{"compound": "Ge1 O3 Tl2", "space_group": "Cmc21", "method": "HSE06", "net magnetic moment μ [Bohr magnetons per atom]": 0.0}
{"compound": "Ni3Al2Te2", "space_group": "R-3m", "method": "PBEsol", "formation energy per atom [eV per atom]": -0.5}
{"compound": "Ir5 Ni10 Os1 Te32", "space_group": "C2", "system": "(001) face", "method": "the study of adsorption in HSE06 (starting from r²SCAN's structures)", "HSE06 adsorption energy of H [eV]": -0.48, "HSE06 adsorption energy of S [eV]": 0.39, "HSE06 adsorption energy difference ΔE_H* − ΔE_S* [eV]": -0.87}
{"compound": "tetragonal Y2Ge2O7", "system": "neutral oxygen vacancy, O-rich", "method": "r2SCAN", "formation enthalpy [eV]": 3.8}
{"compound": "Ba4Sb2Te", "space_group": "Pbam", "system": "neutral Te vacancy, Te-rich", "method": "r²SCAN+rVV10", "formation enthalpy [eV]": 4.2}
{"compound": "Cd1 Hg1 Li4 S8 Sn2", "space_group": "P1", "method": "r²SCAN+rVV10", "volume per atom [Å³/atom]": 23}
{"compound": "Hf4 Pb2 Zn1", "space_group": "I4/mmm", "method": "r²SCAN+rVV10", "ρ_calc [g/cm3]": 11.93, "cohesive energy [eV per atom]": 5.04, "total DOS at the Fermi energy [per eV per atom]": 0.537}
{"compound": "N3 Nb1 O2 Zr2", "space_group": "Cmcm", "method": "HSE06", "volume per atom [Å³/atom]": 14}
{"compound": "T′-La2CuO4", "space_group": "I4/mmm", "method": "r2SCAN", "volume per atom [Å³/atom]": 14, "lab value": "La2CuO4 (Cmce): volume = 13.63 Å³/atom (diffraction)"}
{"compound": "C5 O1 Zr6", "space_group": "C2/m", "system": "(10-1) face", "method": "r2SCAN", "specific surface energy [J m⁻²]": 1.6}
{"compound": "Al4 Ca1 Co1 La1 Ni1", "space_group": "P21/m", "method": "r2SCAN", "net magnetic moment μ [Bohr magnetons per atom]": 0.0}
{"compound": "InAl7N8", "space_group": "Cm", "method": "HSE06", "calculated band-gap energy (incl. SOC) [eV]": 4.52}